Computed values

HfSn₃S₈ in Pm, no. 6, neutral vacancy on the S sublattice (V_S) (site 4 of 8), 24-atom cell, from the pure elements / GGA-PBEsol (remark: doubtful: it includes the strain energy of another functional's geometry) / E_form: 1.30 eV
Ta₂Mo₉ in P-1, no. 2 / HSE / near-Fermi-level density of states (DOS, window half-width ≈ 0.4 eV): 0.385 states/eV per atom
LaYSbO₂ in I4mm, no. 107, substitutional C impurity at the O site (C_O), 1 in 10 / r²SCAN / ΔE_sub: 9.12 eV
In₄Ga₂AsSb₅ in P3m1, no. 156, substitutional Hg impurity at the In site (Hg_In) (site 2 of 4), 1 in 12 / HSE (remark: doubtful) / total magnetization of the cell: 0.000 μB / maximum local spin moment: 0.000 μB
CaNi₄B in P6/mmm, no. 191, substitutional C impurity at the B site (C_B), 1 in 6 / HISS / near-Fermi-level density of states (DOS, window half-width ≈ 0.4 eV): 0.330 states/eV per atom
Fr₄IrO₄ in C2/m, no. 12, neutral vacancy on the O sublattice (V_O), 36-atom cell / HSE (remark: not the ground state) / calculated E_LUMO − E_HOMO: 1.024 eV / total magnetization of the cell: 10 μB / maximum local spin moment: 1.426 μB
FeRh2Ge, (100) film, about 8 Å thick (on the ordered crystal's own axes) / GGA-PBEsol / near-Fermi-level density of states (DOS, window half-width ≈ 0.2 eV): 0.896 states/eV per atom / spin polarisation of the electronic states near the Fermi level: -32.96 % / maximum local spin moment: 3.229 μB
Ba2AuInO4 in P4/mmm, Al substituting for In, 1 in 4 / vdW-DF-C09 (remark: doubtful: it includes the strain energy of another functional's geometry) / ΔE_sub: -4.13 eV
AgCrO3F in C2/m, sheet, 2 layers / HSE06+D3 / calculated minimum direct band gap: 3.279 eV
ordered Rb₀.₅Na₀.₅MgP in P4mm, no. 99, neutral vacancy on the P sublattice (V_P) (site 1 of 2), 24-atom cell, from the pure elements / r²SCAN+D3(BJ)-ATM / E_form: 3.93 eV
Ga₄GeSb₂Te (100) surface in I-42m, no. 121, 15.1 Å film / r²SCAN / electron affinity χ: 3.93 eV
Mg2Cd3Te5 in Cm, neutral Mg vacancy (site 2 of 2), 30-atom cell / HSE / calculated largest energy gap near the Fermi level: 1.993 eV / calculated E_LUMO − E_HOMO: 0.000 eV [lab value: Cd0.6Mg0.4Te (alloy, F-43m): band gap 2.35 eV (film, 5 K)]